Crystal	Symmetry	System	Theory	Remark	Cell volume per atom [Å³ per atom]	experimental value
tetragonal Mn6AlGe	#123	-	PET-OMat-S (machine-learned potential)	not the ground state; doubtful: it relaxed to a cell whose proportions differ from the given one's by over 8%	12	-
monoclinic Mg2GeSiN4	#7	-	PET-OMAD-S (machine-learned potential)	-	11	-
orthorhombic MnFe2	#69	-	PBE	-	11	-
In3Ga	Cmmm	at 4 GPa	r²SCAN	-	23	-
zinc-blende AlAs	-	-	AM05	-	23	volume = 22.67 Å³/atom (diffraction)
orthorhombic WMo3S8	#25	-	GFN1-xTB (tight binding)	doubtful: it relaxed to a cell whose proportions differ from the given one's by over 8%	18	-
orthorhombic Al4PAs3	#25	-	PBE	-	23	-
tetragonal RuCoSi2	#123	-1.5% isotropic strain within the (001) plane	SevenNet-l3i5 (machine-learned potential)	-	12	-
orthorhombic SnSi3Ge4	#38	-3% isotropic strain within the (001) plane	CHGNet 0.3.0 (machine-learned potential)	-	24	-
orthorhombic SnGe	#44	+1% isotropic strain within the (001) plane	PET-OMAD-S (machine-learned potential)	-	29	-
rhombohedral InTe	#160	-	MACE-MPA-0+D3(BJ) (machine-learned potential)	-	35	InTe (Fm-3m): volume = 29.22 Å³/atom (diffraction)
orthorhombic Fe2Pt3Ni3	#25	+1.6% isotropic strain within the (001) plane	PBE	-	13	-